CuInGa4Te8 (copper indium gallium telluride) (P-42m, tetragonal) by DFT-HSE06 → calculated electronic band gap 1.06 eV
Ba2La2O5 (C2/m) by DFT-HSE06 → calculated electronic band gap 4.25 eV
HfVS2Se2 (C2/m, monoclinic) by DFT-r2SCAN → calculated electronic band gap 0.00 eV
Cd2HgO3 (cadmium mercury oxide) (R-3m, rhombohedral) by DFT-HSE06 → calculated electronic band gap 1.36 eV
Ti2ZnGe (titanium zinc germanide) (P4/mmm, tetragonal) by DFT (LDA) → calculated electronic band gap 0.00 eV
CsScHgBr6 (P312), at 1 GPa by GW (G₀W₀@r²SCAN) → calculated electronic band gap 4.15 eV
In3BP3Sb (Amm2, orthorhombic) by AK13 → calculated electronic band gap 0.93 eV
ordered Cd0.25Zn0.75Se0.5Te0.5 (R3m, rhombohedral), +0.75% uniaxial strain along [11-20] by DSH → calculated electronic band gap 1.18 eV
ordered In0.5Ga0.5N (R3m, rhombohedral) by RS-DDH → calculated electronic band gap 1.12 eV [measured: In0.5Ga0.5N (alloy, wurtzite, P63mc): band gap = 1.75 eV (film, 295 K, optical absorption)]
ordered ZnS0.5Se0.25Te0.25 (Cm, monoclinic), on the lattice of Sn4S2SeTe by DFT-HSE06 → calculated electronic band gap 1.76 eV
Sr2GaGe (strontium gallium germanide) (Amm2, orthorhombic), on the lattice of Ca2GaGe by SCAN → calculated electronic band gap 0.00 eV
HfTi2GeC4 (P3m1, trigonal), on the lattice of HfTi2SiC4 by DFT-HSE06 → calculated electronic band gap 1.44 eV
monoclinic Ba2BiTaO6 by HSEsol → calculated electronic band gap 3.48 eV [measured: Ba2BiTaO6 (R-3): band gap = 3.2 eV (film, 40 nm, optical absorption)]
LaYMo2N6 (lanthanum yttrium molybdenum nitride) (Amm2, orthorhombic) by HISS → calculated electronic band gap 2.05 eV
WAg2Cu intermetallic (Pmmm, orthorhombic) by DFT-HSE06 → calculated electronic band gap 0.00 eV
BaPdO3 (barium palladium oxide) (R-3, rhombohedral), on the lattice of CaPdO3 by DFT-HSE06 → calculated electronic band gap 2.42 eV
MgHg3RhNi intermetallic (C2/m, monoclinic), at 12 GPa by mBEEF → calculated electronic band gap 0.00 eV
ZnSnS3 (zinc tin sulfide) (R-3, rhombohedral) by HSE06+D3(BJ) → calculated electronic band gap 2.27 eV
manganese disulfide (MnS2) (Pa-3, cubic) by DFT-HSE06 → calculated electronic band gap 1.87 eV
TiRhAu intermetallic (C2/c, monoclinic), on the lattice of TiRhCu by DFT-r2SCAN → calculated electronic band gap 0.00 eV
Al2BN2P (Imm2, orthorhombic), on the lattice of Ga2BN2P by MVS → calculated electronic band gap 1.49 eV
Sr2SnO2SeS (Cm, monoclinic), +1% biaxial strain in the (100) plane, other dimensions held by TASK → calculated electronic band gap 3.27 eV
Ba2AlAsO6 (Fm-3m, cubic) by QSGW → calculated electronic band gap 3.67 eV
Y2PdGe (yttrium palladium germanide) (Amm2, orthorhombic) by DFT-HSE06 → calculated electronic band gap 0.00 eV